Computed values

Crystal	Symmetry	System	Method	Remark	Result	measured
hexagonal Co2Ge	P63/mmc	-	r²SCAN	-	ρ 9.16 g/cc; E_coh per atom 4.38 eV atom⁻¹; D(EF) 0.621 per eV per atom	density = 8.91 g/cm³ (hexagonal)
Ni9Si2Sb	P4/mmm, No. 123	-	r²SCAN	-	formation energy per atom -0.31 eV atom⁻¹	-
Cu3AsO4	I-42m	-	HSE	-	computed electronic band gap 0.41 eV	-
MgBeSi2As4	I-4	(102) surface	r²SCAN	-	surface energy σ 0.81 J/m^2	-
NaCuNi2F7	C2/c, No. 15	-	r²SCAN+U+rVV10	the magnetic order is undecided	max. atomic moment 1.72 μB; saturation magnetization 0.09 T; ferromagnetic stabilization energy relative to the lowest competing magnetic order -12.3 meV per magnetic atom	-
GeAs2S6	R3	-	r²SCAN+rVV10	-	net spin moment 0.00 Bohr magnetons per atom	-
CsTe4	P21/c, No. 14	-	r²SCAN+rVV10	-	average volume per atom 40.5 Å^3/atom	-
Ti3NbC4	Cmmm	(201) surface	r²SCAN	-	work function 4.02 eV	-
Hg2Ge2As3P	C2	(11-1) surface	r²SCAN	-	surface energy σ 0.51 J/m^2	-
CoZnGa	P4/nmm, No. 129	-	r²SCAN	-	max. atomic moment 0.92 μB; saturation magnetization 0.00 T; magnitude of the spin polarization at the Fermi level 0.00 %; ferromagnetic stabilization energy relative to the lowest competing magnetic order -5 meV per magnetic atom	-
Li3FeIn2O6	Fddd	-	HSE	-	computed electronic band gap 3.77 eV	-
gamma-TiH	P42/mmc, No. 131	-	r²SCAN	-	decomposition energy per H2 released 1.68 eV per molecule; first-step weight loss due to H2 release 2.06 %	-
Al2TiN3	P-3m1, No. 164	(01-12) slab	r²SCAN	-	surface energy σ 1.56 J/m^2	-
L21 Ni2TaGa	-	-	r²SCAN	-	average volume per atom 13.0 Å^3/atom	volume = 13.05 Å³/atom (diffraction)
BaLaAgS3	Pnma	-	G0W0@r²SCAN (with r²SCAN's spin-orbit coupling added)	-	computed G0W0+SOC direct band gap 2.98 eV; computed energy difference between the lowest direct and fundamental quasiparticle gaps (G₀W₀ including spin–orbit coupling) 0.00 eV	-
Mg5ZnO6	C2/m	-	r²SCAN	-	incompressibility 171 GPa	-
ZrMn2	P63/mmc	(0001) surface	r²SCAN	-	surface energy σ 2.35 J/m^2	-
LiSiBO4	I-4, No. 82	-	the RPA on formation and cohesion (on r²SCAN's orbitals)	-	cohesive energy in the random-phase approximation 5.86 eV atom⁻¹; formation energy E_f at the RPA level -2.82 eV atom⁻¹	-
Zr8Bi	I4/mmm, No. 139	-	r²SCAN	-	ρ 7.42 g/cc; energy relative to the most stable decomposition products 41 meV per atom; E_coh per atom 5.41 eV atom⁻¹; D(EF) 1.12 per eV per atom	-
Zr3As2	Pnma, No. 62	-	r²SCAN	-	incompressibility 133 GPa	-
MgCd2Te3	Cc	-	DD-RSH-CAM with spin-orbit coupling	-	computed electronic band gap 2.35 eV	-
RbAlF4	P4/mbm	wavelength: 589	HSE	-	HSE06 refractive index at 589 nm 1.41; birefringence Δn (λ = 589 nm, HSE06 bands) 0.008	-
Mn2FeGa3	P4/mmm, No. 123	-	r²SCAN	-	net spin moment 0.00 Bohr magnetons per atom	-
Zr2MoCd	Fm-3m, No. 225	-	r²SCAN	-	ρ 8.12 g/cc; energy relative to the most stable decomposition products 114 meV per atom; E_coh per atom 4.54 eV atom⁻¹; D(EF) 0.92 per eV per atom	-